Simulation summary

Sn3Hf3C4Ge2 (space group Pmm2)
functional: BEEF-vdW
volume: 20.1 Å³/atom

W₃Se₃S₂Te (space group Cm, #8)
functional: r²SCAN+D3(BJ)
volume: 20.5 Å³/atom

ordered HgS₀.₆Se₀.₄ (space group Cm, #8), ε_[010] = +1.6%, uniaxial
functional: Stillinger-Weber (force field)
volume: 26.4 Å³/atom

Zr2C (space group P-3m1)
functional: rMS-RPBEl
volume: 17.5 Å³/atom

K6AsBi (space group P-6m2), +0.5% biaxial strain in the (10-10) plane
functional: r2SCAN meta-GGA
volume: 41.5 Å³/atom

PbAl₂S₄ (space group I422, #97)
functional: vdW-DF2
volume: 25.4 Å³/atom

PdPbI6 (space group R-3m), +1.5% biaxial strain in the (0001) plane
functional: PET-MAD-S 1.6 (machine-learned potential)
volume: 41.7 Å³/atom

MnTaSe₃ (space group P2₁/m, #11), pressurized to 2 GPa
functional: r²SCAN+rVV10
remark: doubtful: this method may have relaxed the cell to another structure than the given one
volume: 20.1 Å³/atom

U4ReOsAl6 (space group P-3m1), +4.5% uniaxial strain along [0001]
functional: r2SCAN meta-GGA
remark: doubtful
volume: 19.2 Å³/atom

C₁₄H₈AuSb₆O₂ (space group P-1, #2), pressurized to 3 GPa
functional: r²SCAN+D3(BJ)
volume: 12.9 Å³/atom

rock-salt SnTe (space group Fm-3m), +1% uniaxial strain along [111]
functional: PET-OMat-S (machine-learned potential)
volume: 32.9 Å³/atom
experiment: unstrained SnTe (Fm-3m): volume = 31.45 Å³/atom (diffraction)

Nb₄W (space group I4/m, #87)
functional: DFT (PBEsol)
volume: 17.1 Å³/atom